ScHfN (scandium hafnium nitride) (space group P-6m2), at 10 GPa by PBEsol => volume 14.1 Å³/atom
MgCdB4 (magnesium cadmium boride) (space group Fmmm) by PET-MAD-S 1.6 (machine-learned potential) => volume 10.2 Å³/atom
Ca2ScPt7P3 (space group I-4m2) by PBEsol => volume 16.7 Å³/atom
Fe5Sn7 intermetallic (space group I4mm) by PBEsol => volume 18.0 Å³/atom
ScAlSi2 (space group P-3m1) by HISS => volume 17.6 Å³/atom
Ca2YTe3 (calcium yttrium telluride) (space group P-3m1) by LDA => volume 28.9 Å³/atom
MgTa2O6 (space group Cmmm) by r2SCAN => volume 11.5 Å³/atom; vs measured: MgTa2O6 (P42/mnm): volume 11.38 Å³/atom (diffraction)
AgZnGaS3 (silver zinc gallium sulfide) (space group Cm), +2% biaxial strain in the (001) plane by PBEsol => volume 20.7 Å³/atom
CClP (space group I4mm) by rVV10 => volume 30.2 Å³/atom
Mg4InSe5 (space group I4/mmm) by PBEsol => volume 21.3 Å³/atom
Ba2YAgO4 (space group P4/mmm), at 20 GPa by rSCAN => volume 16.9 Å³/atom
AgGaTe2 (silver gallium telluride) (space group I-42d), at 0.5 GPa by HSE06 => volume 30.5 Å³/atom; vs measured: AgGaTe2 (I-42d) at ambient pressure: volume 29.51 Å³/atom (diffraction)